First-principles data

| crystal | space group | system | method | volume [Å³/atom] | observed |
|---|---|---|---|---|---|
| Nb-W-Mo compound Nb₃W₂Mo₃ | Immm | +2% biaxial strain in the (001) plane | DFT (PBEsol) | 16.5 | - |
| PdIn | Pm-3m | +2.4% biaxial strain in the (110) plane | GAM | 19.1 | - |
| RbTlZn₂P₂ (rubidium thallium zinc phosphide) | P3̄m1 | - | hybrid DFT (HSE06) | 25.3 | - |
| C₃H₅N₉ | P1̄ | -1.5% biaxial strain in the (001) plane | rVV10 | 9.5 | unstrained C3H5N9 (P-1): volume 9.92 Å³/atom (150 K, diffraction) |
| Mo3Cu | Pm-3n | - | EAM (force field) | 15.5 | - |
| Au-Cu-In-Sn compound AuCu₂InSn₄ | P3̄m1 | - | hybrid DFT (HSE06) | 22.3 | - |
| TiWAlC (titanium tungsten aluminum carbide) | P6̄m2 | - | PET-MAD-S 1.6 (machine-learned potential) | 13.4 | - |
| Sc4GeSe3 | P2/c | - | SevenNet-0 (machine-learned potential) | 21.0 | - |
| ordered Si₀.₅Ge₀.₅ | I4̄m2 | - | PET-OMat-S (machine-learned potential) | 17.4 | - |
| C₆N₆O₃ | P2₁ | - | PET-OMAD-S+D3(BJ) (machine-learned potential) | 13.0 | - |
| PbO2 | I41/amd | +1% biaxial strain in the (100) plane | MACE-MPA-0 (machine-learned potential) | 16.9 | unstrained PbO2 (P42/mnm): volume 13.88 Å³/atom (diffraction) |
| MgGeO₃ | P2₁/m | - | r2SCAN+D3(BJ) | 11.8 | MgGeO3 (C2/c): volume 10.88 Å³/atom (293 K, diffraction) |